Within AM05, Be3In (P-6m2, hexagonal) is found to have a density of states within about 0.2 eV of the Fermi energy of 0.314 states/eV per atom.

Within DFT (LDA), CdO (P4/nmm) is found to have a V/N of 12 Å^3/atom. As measured, CdO (Fm-3m) has a volume of 12.94 Å³/atom (diffraction).

Within DFT (r2SCAN), Zr5Sn3O (P63/mcm, hexagonal) ([0001]–[1-100] shear strain: +2.25%) is found to have a mean nearest-neighbour distance of 2.676 angstrom, a distance from tin to the closest atom in its first coordination shell of 2.927 angstrom and a longest Sn bond length in the first coordination shell of 3.728 angstrom.

LiCdAuSn (F-43m, cubic) was studied in DFT (PBEsol), where its heat of formation equals -0.3 eV atom⁻¹.

LiAg2H6 (P321, trigonal) was studied in DFT (r2SCAN) (remark: doubtful: it includes the strain energy of another functional's geometry), where its heat of formation equals 0.3 eV atom⁻¹.

Within MS2, cubic TaN is found to have a compression modulus of 360 GPa. Measurements on TaN (phase not stated) find a bulk modulus of 288 GPa.

Within PET-OMat-S (machine-learned potential), HfCrAs4 (Cm, monoclinic) is found to have a heat of formation of -0.3 eV atom⁻¹.

Within HSE06@PBE, In2GaAlO6 (P-6m2, hexagonal) ([0001]–[11-20] shear strain: +3%) is found to have a theoretical lowest direct band-gap energy E_dir of 3.440 eV.

Within DFT (PBE), NaBiS2 (P4/mmm, tetragonal) is found to have a density ρ of 5.279 g/cm³, a mean nearest-neighbour distance of 2.777 angstrom, a unit-cell parameter a of 4.095 angstrom, a cell parameter along the c axis of 5.554 angstrom and a shortest Bi nearest-neighbor distance of 2.777 angstrom.

bcc Tl was studied in DFT (r2SCAN), where its Hill-averaged Poisson ratio equals 0.422, its isotropic aggregate V_P equals 1.875 km s⁻¹, its transverse sound velocity v_t of the polycrystalline aggregate equals 0.689 km s⁻¹ and its Debye temperature Θ_D from the average sound velocity equals 75.13 K. Experiment gives Tl (P63/mmc) a Poisson's ratio of 0.45 (polycrystal, 295 K), a longitudinal speed of sound of 1630 m/s (293 K) and a transverse speed of sound of 480 m/s, or 0.48 km/s. Experiment gives Tl (hcp, P63/mmc) a Debye temperature of 94 K (calorimetric).

Within DFT (PBE), Rb2NaFeSi2 (Ibam) is found to have a heat of formation of 0.1 eV atom⁻¹.

CaCO3 (Pnma) (+2.4% biaxial strain in the (001) plane) was studied in DFT (r2SCAN), where its average electron effective mass equals 1.40 m0.